Simulation summary

crystal	space group	system	method	remark	result	experiment
Sr2Mn14In3	R-3	-	PBE	-	maximum local spin moment 3.180 μB	-
CuMnO2	No. 12	+0.75% [010] uniaxial strain	PBEsol	-	maximum local spin moment 3.215 μB; E_strain 0.296 meV atom⁻¹	unstrained CuMnO2 (C2/m): ordered moment 3.03 μB (for Mn, 4 K, neutron powder diffraction)
NaMnSb	No. 129	-	PBEsol	-	maximum local spin moment 3.596 μB	ordered moment 4.08 μB (PbFCl type, for Mn, extrapolated to 0 K)
NiBrI	No. 160	+2% equibiaxial strain in (0001)	LDA	-	maximum local spin moment 1.214 μB	-
Cr2I2ClBr3	-	atomically thin sheet, under an in-plane biaxial strain of +1%	HSE06	-	maximum local spin moment 3.109 μB	-
cubic double perovskite Ba2CaOsO6	-	-	HSEsol	-	maximum local spin moment 1.482 μB	-
Tl4TiCrO6	No. 15	-	r²SCAN	-	maximum local spin moment 2.900 μB	-
Ca2MnVO6	No. 139	-	r²SCAN	-	maximum local spin moment 3.480 μB	-
Eu2CdSi3	No. 70	-	PBE+U	-	maximum local spin moment 6.750 μB	-
NiAs2O4	P42/mbc	-	r²SCAN	-	maximum local spin moment 1.665 μB	-
VCuBr2F	No. 10	-	PBEsol+U	-	maximum local spin moment 2.693 μB	-
LiFeC2O6	R32	-	PBE+D2	-	maximum local spin moment 3.841 μB	-
AgCrTe2	R3m	-	r²SCAN	-	maximum local spin moment 3.288 μB	-
Ba2CuB6O12	No. 148	-	PBE	-	maximum local spin moment 0.646 μB	-
AgPtFeF6	No. 163	-	PBE+U	-	maximum local spin moment 4.310 μB	-
cobalt(II) fluoride	No. 136	-	r²SCAN	-	maximum local spin moment 2.742 μB	ordered moment 2.57 μB (for Co, at a low temperature)
Ca2V3Ag2O10	No. 139	-	PBE+U	-	maximum local spin moment 0.460 μB	-
MoVS3Te	No. 156	(0001) in-plane biaxial strain of +2.4%, no out-of-plane cell relaxation	PBE+D3(BJ)	-	maximum local spin moment 0.625 μB; E_strain 13.89 meV atom⁻¹; avg. in-plane stress (+ = tension) 5.020 GPa	-
cubic perovskite potassium nickel trifluoride	No. 221	-	PBEsol	-	maximum local spin moment 1.565 μB	ordered moment 2.2 μB (perovskite, for Ni)
Ni2Se3O8	No. 15	-	PBE+U	-	maximum local spin moment 1.800 μB	-
CaMn3Si4O12	No. 204	-	PBE+U	-	maximum local spin moment 4.630 μB	-
NaCu3Cr2F12	No. 65	-	r²SCAN	-	maximum local spin moment 2.900 μB	-
KNa2Co2O4	No. 43	-	r²SCAN	-	maximum local spin moment 2.810 μB	-
CuCrO2	C2/m	-	r²SCAN	-	maximum local spin moment 2.805 μB	CuCrO2 (R-3m): ordered moment 2.8 μB (single crystal, for Cr, 5 K, neutron diffraction)
Cd4Mn2Se3Te3	No. 6	(001) in-plane biaxial strain of -3.6%, no out-of-plane cell relaxation	RPBE	-	maximum local spin moment 4.189 μB	-
MgCoF4	Cmmm	-	PBE+U	-	maximum local spin moment 2.708 μB	-
Ti3CoCGe2	No. 227	-	PBE	-	maximum local spin moment 0.000 μB	-
MgCo3Al8O16	No. 115	-	PBE+U	-	maximum local spin moment 2.700 μB	-
VSSe	No. 156	-	HSE06	doubtful	maximum local spin moment 1.280 μB	-
FePO3	R3m	-	RPBE	-	maximum local spin moment 3.784 μB	-
SrMn2Si2O8	No. 1	-	PBE+U	-	maximum local spin moment 3.870 μB	-
KCo3F7	C2/c	-	PBE+U	-	maximum local spin moment 2.810 μB	-